Calculated properties

With PBEsol, we obtain for Al2 La2 S1 (space group C2/m) a volume of 24.6 Å³/atom.
Calculations on Al3 Ni1 Ru2 (space group P-3m1) (at 2.5 GPa) with HSE06 yield a volume of 12.5 Å³/atom.
Calculations on Al1 Au8 (space group I4/mmm) with HSE03 yield a volume of 17.3 Å³/atom.
With PBEsol, we obtain for C1 Ge2 Sn1 (space group R3m) (at 6 GPa) a volume of 18.1 Å³/atom.
Calculations on Rh2 Ta1 (space group Cmmm) with r2SCAN+SOC yield a volume of 14.9 Å³/atom.
Calculations on Na5 P1 S1 (space group P4/mmm) with SOGGA yield a volume of 21.7 Å³/atom.
With PBEsol, we obtain for Cd1 S3 Zn2 (space group P3m1) (+0.8% biaxial strain in the (11-20) plane) a volume of 21.2 Å³/atom.
Calculations on AlB2-type TiB2 (space group P6/mmm) with PBEsol yield a volume of 8.4 Å³/atom. In experiments on it, the volume is 8.59 Å³/atom (diffraction).